GGA-PBEsol run on AuCuSn2 (P-3m1), +2.4% uniaxial strain along [0001] finished: mean atomic volume = 20.4 Å^3/atom
DFT-LDA run on AlGaP2 (P3m1), -2.4% biaxial strain in the (11-20) plane finished: mean atomic volume = 19.2 Å^3/atom
GGA-PBE run on NiSi8Ti7 (Cm), at 16 GPa finished: mean atomic volume = 13.4 Å^3/atom
SevenNet-0 (machine-learned potential) run on Be3CdO4 (Amm2) finished: mean atomic volume = 9.6 Å^3/atom
DFT-LDA run on CaCdO4Sn2 (Pm), at 1.5 GPa finished: mean atomic volume = 16.9 Å^3/atom
GGA-PBEsol run on AuGaTe2 (I4/mcm) finished: mean atomic volume = 25.2 Å^3/atom
PET-OMat-S (machine-learned potential) run on LaRhAs (I41md) finished: mean atomic volume = 22.3 Å^3/atom; vs experiment: volume 21.84 Å³/atom (diffraction)
r2SCAN meta-GGA run on In2LuTm (Fm-3m) (remark: doubtful: the cell may not be fully relaxed) finished: mean atomic volume = 25.8 Å^3/atom
MACE-MPA-0 (machine-learned potential) run on CsCl-type AuTi finished: mean atomic volume = 17.5 Å^3/atom; vs experiment: volume 17.23 Å³/atom (diffraction)
GGA-PBE run on simple cubic Ge finished: mean atomic volume = 19.8 Å^3/atom; vs experiment: Ge (Fd-3m): volume 22.63 Å³/atom (298 K, diffraction)
GGA-PBEsol run on AlAs3In7Sb5 (P3m1) finished: mean atomic volume = 31.5 Å^3/atom
PBE+D4 run on Al4AsBa2P3 (P2_1), -1% uniaxial strain along [100] finished: mean atomic volume = 23.8 Å^3/atom